1. Sn₂In₂Cu (space group No. 15): DFT-PBEsol lattice parameter along the a axis 6.222 Å, b-axis lattice constant 11.79 Å, c lattice constant 6.213 Å, D_calc 7.730 g/cm3, avg. NN distance r_NN 2.724 Å, conventional-cell β 90.71 degrees
2. PtIrTi₂Si₄ (space group No. 6): PET-OMat-S (machine-learned potential) Hill shear modulus 29.74 GPa, Hill-averaged Young's modulus 84.02 GPa
3. Mo₂VSc (space group No. 10), (010)-plane biaxial strain: +1.5%: revPBE mean atomic volume 17 Å³/atom
4. WHfO₅ (space group No. 31), -1.5% [100] uniaxial strain: HSE06@PBE computed lowest direct band-gap energy E_dir 2.569 eV
5. MoP (space group No. 194), -1.5% [11̄00] uniaxial strain: DFT-PBEsol mean atomic volume 14 Å³/atom; vs lab value: unstrained MoP (P-6m2): volume 14.35 Å³/atom (diffraction)
6. CdCaGeP₂ (space group No. 186), -1% [112̄0] uniaxial strain: DFT-HSE06 computed energy gap 0.4 eV
7. GaSb (space group No. 123): DFT-PBE mean atomic volume 25 Å³/atom
8. Zr₂GeSiO₈ (space group No. 160), under 6 GPa: DFT-PBE lattice parameter along the a axis 5.838 Å, c lattice constant 28.73 Å, D_calc 2.415 g/cm3, avg. NN distance r_NN 1.704 Å, minimum first-shell distance around Si 1.610 Å, maximum distance from Si to its first-shell neighbors 1.614 Å